* B₂CeRu₂ [I4/mmm]: r2SCAN highest magnetic moment on any atom 0.88 μ_B, saturation magnetisation μ_0M_s 0.14 T, abs(P(E_F)) 18 %, E(lowest non-FM order) − E(FM) 39 meV per magnetic atom
* F₃N₂Os [C2/c]: r2SCAN highest magnetic moment on any atom 0.49 μ_B, saturation magnetisation μ_0M_s 0.00 T, E(lowest non-FM order) − E(FM) -11.5 meV per magnetic atom
* Cr₃F₁₂Na₄ [P4₂/n]: r2SCAN+U (remark: the magnetic order is undecided) highest magnetic moment on any atom 3.10 μ_B, saturation magnetisation μ_0M_s 0.49 T, E(lowest non-FM order) − E(FM) 0.0 meV per magnetic atom
* Pr4Co2O9 [P2]: r2SCAN+U (remark: 4f moments left out) highest magnetic moment on any atom 2.94 μ_B
* Cs3NiO2(O2) [P-1]: r2SCAN+U highest magnetic moment on any atom 0.74 μ_B
* Br₅Cl₅Mn₄ [Cm]: r2SCAN+rVV10 highest magnetic moment on any atom 4.36 μ_B, saturation magnetisation μ_0M_s 0.60 T, E(lowest non-FM order) − E(FM) 5 meV per magnetic atom
* HHoIn [P4/mmm]: r2SCAN (remark: 4f moments left out) highest magnetic moment on any atom 0.13 μ_B, saturation magnetisation μ_0M_s 0.11 T, abs(P(E_F)) 5 %, E(lowest non-FM order) − E(FM) 26 meV per magnetic atom
* AgCrSe₂ [Fd3̄m]: r2SCAN highest magnetic moment on any atom 3.06 μ_B, saturation magnetisation μ_0M_s 0.44 T, E(lowest non-FM order) − E(FM) 6 meV per magnetic atom [observed: AgCrSe2 (hexagonal delafossite-type, polar R3m): saturation moment per atom 0.7 μB (single crystal, in a saturating field, pulsed-field magnetization); AgCrSe2 (R3m): ordered moment 2.53 μB (for Cr, at 1.5 K, by neutron diffraction, on a powder)]
* CrO₅Re [P4/n]: r2SCAN highest magnetic moment on any atom 2.08 μ_B, saturation magnetisation μ_0M_s 0.00 T, abs(P(E_F)) 0.0 %, E(lowest non-FM order) − E(FM) -112 meV per magnetic atom
* C₃Cr₂Gd₂ [C2/m]: r2SCAN highest magnetic moment on any atom 6.97 μ_B, saturation magnetisation μ_0M_s 1.52 T, abs(P(E_F)) 14 %, E(lowest non-FM order) − E(FM) -7 meV per magnetic atom
* RbFe(SO4)2 [P-3]: r2SCAN highest magnetic moment on any atom 3.99 μ_B, saturation magnetisation μ_0M_s 0.00 T, E(lowest non-FM order) − E(FM) -8 meV per magnetic atom
* Co3Ni2Be5 [P4/mmm]: r2SCAN highest magnetic moment on any atom 0.22 μ_B, saturation magnetisation μ_0M_s 0.03 T, abs(P(E_F)) 19 %, E(lowest non-FM order) − E(FM) 1 meV per magnetic atom
* Co₃Mn₅Sb₄ [R3m]: r2SCAN highest magnetic moment on any atom 3.98 μ_B, saturation magnetisation μ_0M_s 0.83 T, abs(P(E_F)) 20 %, E(lowest non-FM order) − E(FM) -50 meV per magnetic atom
* Cr₅Na₃O₈ [P6₃/mmc]: r2SCAN+U (remark: the magnetic order is undecided) highest magnetic moment on any atom 2.98 μ_B, saturation magnetisation μ_0M_s 0.00 T, abs(P(E_F)) 0.0 %
* B₃CoMo₂Nb [Cmcm]: r2SCAN highest magnetic moment on any atom 0.58 μ_B, saturation magnetisation μ_0M_s 0.11 T, abs(P(E_F)) 3 %, E(lowest non-FM order) − E(FM) 4 meV per magnetic atom
* TcBr3 [C2/c]: r2SCAN+rVV10 highest magnetic moment on any atom 1.54 μ_B, saturation magnetisation μ_0M_s 0.23 T, E(lowest non-FM order) − E(FM) 16 meV per magnetic atom
* Ca₂NiO₆P [Cmc2₁]: r2SCAN+U highest magnetic moment on any atom 1.00 μ_B, saturation magnetisation μ_0M_s 0.00 T, E(lowest non-FM order) − E(FM) -1 meV per magnetic atom
* Ni₂O₆Te [P3̄1m]: r2SCAN highest magnetic moment on any atom 0.90 μ_B, saturation magnetisation μ_0M_s 0.00 T, abs(P(E_F)) 0.0 %, E(lowest non-FM order) − E(FM) -7 meV per magnetic atom
* YbP2O4Cl [Pmmm]: r2SCAN (remark: the magnetic order is undecided) highest magnetic moment on any atom 0.79 μ_B, saturation magnetisation μ_0M_s 0.06 T, abs(P(E_F)) 75 %, E(lowest non-FM order) − E(FM) 0.0 meV per magnetic atom
* FeO(OH) [Pm]: r2SCAN+rVV10 highest magnetic moment on any atom 3.62 μ_B, saturation magnetisation μ_0M_s 0.00 T, E(lowest non-FM order) − E(FM) -349 meV per magnetic atom [observed: FeO(OH) (α (goethite), Pnma): ordered moment 4 μB (for Fe); FeO(OH) (α, goethite, Pnma): saturation magnetisation 0.0025 T (298 K, approximate, weak ferromagnetism of antiferromagnet)]
* Cl₂Co [P4₂/nmc]: r2SCAN+rVV10 highest magnetic moment on any atom 2.45 μ_B, saturation magnetisation μ_0M_s 0.00 T, E(lowest non-FM order) − E(FM) -42 meV per magnetic atom [observed: Cl2Co (rhombohedral, R-3m): ordered moment 3.1 μB (for Co, neutron diffraction)]
* BrCl₃MgMn [Cc]: r2SCAN+U+rVV10 highest magnetic moment on any atom 4.46 μ_B, saturation magnetisation μ_0M_s 0.00 T, E(lowest non-FM order) − E(FM) -17 meV per magnetic atom
* CuO₃Os [C2/m]: r2SCAN highest magnetic moment on any atom 1.07 μ_B, saturation magnetisation μ_0M_s 0.00 T, E(lowest non-FM order) − E(FM) -154 meV per magnetic atom
* Ba₄Mn₂Nb₂O₁₁ [I4/mmm]: r2SCAN+U highest magnetic moment on any atom 4.02 μ_B, saturation magnetisation μ_0M_s 0.00 T, E(lowest non-FM order) − E(FM) -14 meV per magnetic atom